Computed values

Ba3Tm2S6 [R-3c, rhombohedral] | HSE06 hybrid DFT | formation energy per atom: -2.36 eV atom⁻¹
CuNiF4 [Cmmm, orthorhombic] | r2SCAN+U | formation energy per atom: -2.04 eV atom⁻¹
Fe2O(PO4) [I4_1md, tetragonal], transition: Néel | r2SCAN fit to orders | Curie-Weiss temperature from energy mapping: 365 K | spin-wave bandwidth (total-energy mapping method): 237 meV | magnon velocity from energy mapping: 16.5 km/s
zinc-blende AgCl | r2SCAN+rVV10 | atomic volume: 26.2 Å^3/atom; vs experiment: AgCl (Fm-3m): volume 21.33 Å³/atom (diffraction)
Ti2CoIr [Fm-3m, cubic] | r2SCAN meta-GGA | net spin moment: 0.42 μ_B/atom
ZrSeS [P3m1, trigonal] | r2SCAN+D4 | net spin moment: 0.00 μ_B/atom
MnCr4VS8 [P2/m, monoclinic] | HSE06 hybrid DFT | net spin moment: 0.00 μ_B/atom
Li2MgHfS4 [I-4m2] | r2SCAN meta-GGA | formation energy per atom: -1.67 eV atom⁻¹
ZrCu2P2 [P-3m1, trigonal] | r2SCAN meta-GGA | modulus of rigidity (G): 69 GPa | Young's modulus: 177 GPa
Sc4Ir2Ga3 [P-3m1, trigonal] | DFT (PBE) | crystal density: 7.69 g/cm3 | energy relative to the most stable decomposition products: 70 meV atom⁻¹ | atomization energy per atom: 5.05 eV atom⁻¹ | D(EF): 0.65 per eV per atom
La2Be2O5 [C2/c, monoclinic] | HSE06 hybrid DFT | calculated minimum direct band gap: 5.70 eV
TaCl4 [C2/m, monoclinic] | derived from G₀W₀@HSE06 | band gap increase from HSE06 to G0W0: 1.08 eV